rock-salt strontium monotelluride | HSE03 | computed smallest direct gap: 3.035 eV [measured: smallest direct gap = 3.6 eV (optical spectroscopy)]
Ag2PbO2 (space group C2/c) | revPBE (remark: doubtful: it includes the strain energy of another functional's geometry) | ΔH$_{f}$: -0.46 eV per atom
TaMoPt2Se8 (space group P-6m2) | rev-vdW-DF2 | V/N: 21.2 A^3/atom
IrCo$_{3}$Si$_{4}$ (space group R3) | GFN1-xTB (tight binding) | V/N: 12.4 A^3/atom
HfNiGe (space group F$\bar{4}$3m) | PBEsol | ΔH$_{f}$: -0.81 eV per atom
lanthanum yttriate (space group P3m1), -2.25% uniaxial strain along [1-100], other dimensions held | PBE0 (remark: doubtful: the k-points may have missed a band edge, or a crossing of bands) | computed E$_{g}$: 6.39 eV
In$_{7}$NP$_{6}$ (space group Imm2) | LDA | ΔH$_{f}$: -0.17 eV per atom
AlTiSc2O6 (space group No. 123) | PBEsol | ΔH$_{f}$: -2.89 eV per atom
Sn3SSe5 (space group P3m1), on the lattice of Pt3SSe5 | LDA | density of states within about 0.2 eV of the Fermi energy: 0.277 states/eV per atom
NbMo (space group R-3m) | PET-OMat-S (machine-learned potential) (remark: without LO-TO splitting) | highest phonon wavenumber at q = 0 (without LO–TO splitting): 206 cm⁻¹
Sb2O5 (space group I4/mmm) | PBE | density ρ: 4.082 g cm⁻³ | mean NN distance: 1.917 angstrom | unit-cell parameter a: 5.334 angstrom | unit-cell edge length c: 9.251 angstrom | average nearest-neighbor distance at the 5-coordinate Sb site: 1.924 angstrom [measured: Sb2O5 (C2/c): density = 6.7 g/cm³]
Ba3ZrRu2O9 (space group P63/mmc), -3.6% biaxial strain in the (0001) plane, other dimensions held | PBEsol (remark: doubtful) | ΔE vs. the undeformed cell: 41.38 meV atom⁻¹